First-principles data

rSCAN run on WN (space group P63/mmc) finished: average volume per atom = 10.0 Å3/atom; vs experiment: WN (P-6m2): volume 10.23 Å³/atom (diffraction)
rev-vdW-DF2 run on Mg4Pt2Ag (space group R-3m, #166), -1.6% (0001) biaxial strain finished: N(E) within ~0.2 eV of EF = 0.359 states/eV per atom
MACE-MPA-0 (machine-learned potential) run on CaIr2In2 (space group I4/mmm, #139), initial structure: Fmmm (remark: without LO-TO splitting) finished: top zone-centre optical mode = 181 cm⁻¹
MACE-MPA-0 (machine-learned potential) run on Y6O6TeS2 (space group P-31m) finished: E_f = -3.15 eV per atom
vdW-DF2 run on Cu2CdSnTe4 (space group I-42m, #121), +1% uniaxial strain parallel to [110] finished: strain energy Es = 0.397 meV/atom, tension-positive uniaxial stress = 0.390 GPa
r2SCANh run on InGaAl3Sb5 (space group Cm, #8), +0.8% (001) biaxial strain finished: theoretical Eg^dir = 1.421 eV
DFT (r2SCAN) run on In3Ga4P6As (space group Cm, #8), -1.5% (100) biaxial strain finished: theoretical Eg^dir = 1.447 eV
HSEsol run on MoW2S8 (space group P-3m1, #164) finished: theoretical energy gap = 0.00 eV
vdW-DF-cx run on La2NiZnO6 (space group C2/m) (remark: doubtful) finished: hole conductivity effective mass (directional harmonic mean) = 3.275 m_0
MACE-MPA-0 (machine-learned potential) run on Zr2TaMn3 (space group P4/mmm) finished: lowest ω_opt(Γ) (< 0 if imaginary) = 69.77 cm⁻¹
hybrid DFT (HSE06) run on RbAu2PSe4 (space group I222, #23), +0.75% (001) biaxial strain finished: maximum first-shell bond length around selenium = 2.440 angstrom, strain component in the direction normal to (001) = -0.554 %
mBEEF run on Cu2SnSb (space group Amm2) (remark: doubtful: it includes the strain energy of another functional's geometry) finished: E_f = 0.03 eV per atom
rVV10 run on C28H16N2 (space group C2/c, #15), at a pressure of 4.5 GPa finished: unit-cell parameter a = 10.16 angstrom, cell parameter along the b axis = 23.49 angstrom, unit-cell edge length c = 6.588 angstrom, ρ = 1.635 g/cc, average nearest-neighbour interatomic distance = 1.165 angstrom, d_min(N–first shell) = 1.344 angstrom; vs experiment: C28H16N2 (C2/c): a = 11.053, b = 23.965, c = 7.263 Å (190 K, on the paper's own axes)
DFT (r2SCAN) run on Fe3Sn4 (space group C2/m, #12), at a pressure of 3 GPa finished: average volume per atom = 18.4 Å3/atom
rev-vdW-DF2 run on TiSnS2Se2 (space group Cm, #8) finished: N(E) within ~0.2 eV of EF = 0.238 states/eV per atom
PET-OMat-S (machine-learned potential) run on Nb6AlGaC2 (space group Amm2) finished: average volume per atom = 15.2 Å3/atom